* dolomite C2CaMgO6: revPBE, Reuss's bound, as under hydrostatic pressure bulk modulus B 75 GPa [experimental value: bulk modulus 94.8 GPa (Voigt-Reuss-Hill average of ultrasonic constants)]
* karrooite (MgO5Ti2): rVV10 bulk modulus B 162 GPa [experimental value: bulk modulus 158 GPa (karrooite, pseudobrookite type, disordered cations, isothermal, K' fixed at 4, high-pressure X-ray diffraction)]
* CuInTe2 [I-42d]: MS2 bulk modulus B 51 GPa [experimental value: bulk modulus 45.4 GPa]
* Cu2Y [Imma, no. 74]: BEEF-vdW bulk modulus B 76 GPa
* B4 OZn: B3LYP bulk modulus B 137 GPa [experimental value: bulk modulus 138.9 GPa (zincite, polycrystal, 298 K, isothermal, 99% dense, ultrasonic interferometry)]
* V2AlC MAX phase [P63/mmc]: r²SCAN+D4 bulk modulus B 190 GPa [experimental value: bulk modulus 152 GPa (polycrystal, ultrasonic speeds of sound)]
* rock-salt FRb: PBE+D3 bulk modulus B 27 GPa [experimental value: bulk modulus 27.7 GPa (295 K, average of room-temperature measurements in Landolt-Börnstein)]
* szomolnokite (FeSO4·H2O): r²SCAN+rVV10 bulk modulus B 57 GPa [experimental value: bulk modulus 45.2 GPa (high-pressure XRD)]
* rutile F2Mn: LDA bulk modulus B 108 GPa [experimental value: bulk modulus 88.3 GPa (single crystal, Voigt-Reuss-Hill average of measured single-crystal constants)]
* zinc-blende BrCu, structure from r2SCAN relaxation: AFQMC, under hydrostatic pressure (remark: in a supercell of 8 atoms, carried to the infinite crystal by the RPA) bulk modulus B 47 GPa [experimental value: bulk modulus 39 GPa (zincblende)]
* Cu6Sn5 [C2/c]: vdW-DF3-opt2 bulk modulus B 85 GPa [experimental value: bulk modulus 84.4 GPa (ultrasonic pulse-echo)]
* hcp Hf [P63/mmc, no. 194]: r²SCAN+D4 bulk modulus B 111 GPa [experimental value: bulk modulus 109 GPa (hcp, polycrystal, 298 K)]
* B2 NiTi [Pm-3m, no. 221]: vdW-DF2 bulk modulus B 141 GPa [experimental value: bulk modulus 140 GPa (B2)]
* zinc-blende AsGa: PBEsol, Reuss's bound at 300 K, on the crystal relaxed again in that bulk modulus B 68 GPa [experimental value: bulk modulus 75.5 GPa (zincblende, 300 K)]
* AlB2-type B2Ta [P6/mmm, no. 191]: PBE bulk modulus B 305 GPa [experimental value: bulk modulus 336.3 GPa (AlB2-type hexagonal, powder, equation of state from high-pressure X-ray diffraction)]
* C4HgK2N4 [Fd-3m, no. 227]: r²SCAN+rVV10 bulk modulus B 19 GPa